Mn (manganese) (space group I4/mmm) was studied in PBEsol, where its cell volume per atom equals 10.6 Å3/atom. Measurements on Mn (I-43m) find a volume of 12.20 Å³/atom (diffraction).
Within LDA, La3NbO7 (space group Cmcm) (uniaxially strained by +1.2% along [100]) is found to have a cell volume per atom of 14.3 Å3/atom. As measured, unstrained La3NbO7 (Cmcm) has a volume of 15.01 Å³/atom (diffraction).
tetragonal barium titanate (in the PbTiO3 lattice) was studied in PBE, where its calculated minimum direct band gap equals 2.522 eV. Experiment gives unstrained BaTiO3 (tetragonal, P4mm) a smallest direct gap of 3.13 eV (single crystal, 298 K, from k^2 extrapolation, optical absorption edge).
Mo2SSe3 (space group P3m1) was studied in PBE+D3(BJ) (remark: doubtful), where its εs equals 14.5.
Mg2TiGeO6 (space group R3) (-2.4% biaxial strain in (10-10), no Poisson relaxation) was studied in PBE, where its conduction-band effective mass equals 1.47 m0.
Within PBE, W6ZnSiSe6 (space group P-6) (P = 9 GPa) is found to have a density of states N(E) averaged over approximately EF ± 0.4 eV of 0.299 states/eV per atom.
Within PBEsol, Hf3TiN4 (space group R-3m) (+3% biaxial strain in (0001), no Poisson relaxation) is found to have a calculated Eg of 0.00 eV.
NbGeO4 (space group Cmmm) was studied in r²SCAN, where its cell volume per atom equals 10.5 Å3/atom.
Within PET-OMAD-S (machine-learned potential), In2AsP (space group P-4m2) (uniaxial strain ∥ [001]: +2%, transverse dimensions constant) (remark: without LO-TO splitting) is found to have a highest optical phonon frequency at Γ of 289 cm-1.
Within HSE06@PBE, InAlPAs (space group R3m) is found to have a calculated minimum direct band gap of 1.964 eV.
L11 NiCu (space group R-3m) was studied in revTPSS, where its avg. Fermi velocity vF equals 3.350 10⁵ m/s.
AgInGa2C2 (space group P-3m1) (P = 3 GPa) was studied in PW91, where its density of states N(E) averaged over approximately EF ± 0.2 eV equals 0.249 states/eV per atom.
MgZnGaAl3O8 (space group R3m) was studied in PBEsol, where its conduction-band effective mass equals 0.33 m0.
CuGeSb2S5 (space group P3m1) (+1% biaxial strain in (0001), no Poisson relaxation) was studied in r²SCAN, where its calculated Eg equals 0.00 eV.
1T-ferrous chloride (in the FeBr2 lattice) was studied in rev-vdW-DF2, where its calculated Eg equals 0.00 eV.
Within optB86b-vdW, SnVS4 (space group P-3m1) is found to have a net magnetization of 0.10 μB per atom.
Within CHGNet 0.3.0 (machine-learned potential), GaGeSbSe4 (space group I-4m2) (P = 3 GPa) is found to have a cell volume per atom of 23.7 Å3/atom.
HfTi3Si4 (space group Pm) was studied in PBEsol, where its shortest Hf–X distance (X in the first shell) equals 2.602 angstrom and its longest Hf bond length in the first coordination shell equals 2.829 angstrom.
NaC (sodium carbide) (space group I41/acd) was studied in PBE, where its lattice parameter a equals 6.763 angstrom, its unit-cell parameter c equals 12.59 angstrom, its crystallographic density Dx equals 1.615 g cm⁻³ and its mean nearest-neighbor separation equals 1.934 angstrom. In experiments on it, a = 6.551, c = 12.771 Å (diffraction) and the density is 1.575 g/cm³ (tetragonal).
TeSe5 (space group C2) (+2.4% biaxial strain in (001), no Poisson relaxation) was studied in PBE+D3(BJ), where its hole conductivity effective mass (directional harmonic mean) equals 0.222 m0, its E_strain equals 2.938 meV/atom and its mean in-plane stress σ∥ (positive = tensile) equals 0.994 GPa.
Within PBEsol, FePtCo6 (space group P4/mmm) (sheared by +3.6% between the [001] and [100] axes) is found to have a mean nearest-neighbor separation of 2.439 angstrom, a shortest Co–X distance (X in the first shell) of 2.411 angstrom and a longest Co bond length in the first coordination shell of 2.597 angstrom.
Within PBE, CoFe (space group P21/m) is found to have a density of states N(E) averaged over approximately EF ± 0.4 eV of 0.891 states/eV per atom, a spin polarization ratio near the Fermi energy of -57.88 % and a max. atomic spin moment ms of 2.586 μB. Experiment gives CoFe (Pm-3m) an ordered moment of 2.8 μB (for Fe, ordered alloy, approximate, neutron diffraction and magnetization).
La2FeAlO6 (space group P4/mmm) was studied in LDA (remark: doubtful), where its max. atomic spin moment ms equals 2.188 μB.
Within PBE, HfTa2Fe (space group P4/mmm) is found to have a net magnetization of 0.14 μB per atom.
Li2TaNbO6 (space group R-3) (uniaxial strain ∥ [0001]: +2.4%, transverse dimensions constant) was studied in HSE06@PBE, where its calculated minimum direct band gap equals 4.979 eV.
LiGaVS4 (space group Imma) (+3% biaxial strain in (100), no Poisson relaxation) was studied in PBEsol, where its mean nearest-neighbor separation equals 2.405 angstrom, its shortest S–X distance (X in the first shell) equals 2.386 angstrom and its longest S bond length in the first coordination shell equals 2.581 angstrom.
In2GaSb3 (space group Cc) was studied in PET-OMat-S+D3(BJ) (machine-learned potential), where its E_f equals -0.04 eV per atom.
α-CdSO4 (space group Pmn21) was studied in PBE, where its E_f equals -1.34 eV per atom. Measurements on it find a formation enthalpy of -933.5 kJ/mol (298 K).
Within optB88-vdW, WMo3Te8 (space group Imm2) (-3.6% biaxial strain in (001), no Poisson relaxation) is found to have a calculated Eg of 0.53 eV.
Within PBEsol, a sheet of ZrSnS2Se2 (+2% uniaxial strain along the shortest lattice vector, other dimensions fixed) is found to have a mean nearest-neighbor separation of 2.597 angstrom, a geometric thickness (center to center of the outermost atoms) of 3.189 angstrom, a shortest Se–X distance (X in the first shell) of 2.688 angstrom and a longest Se bond length in the first coordination shell of 2.744 angstrom.
Au3Zn2 (space group R-3m) was studied in PBE, where its calculated Eg equals 0.00 eV.
Within PBE, Sn3SSe2 (space group Immm) (in the Ge3SSe2 lattice) is found to have a mean nearest-neighbor separation of 2.766 angstrom and a mean bond length between the Sn site and its 6 nearest neighbours of 2.796 angstrom.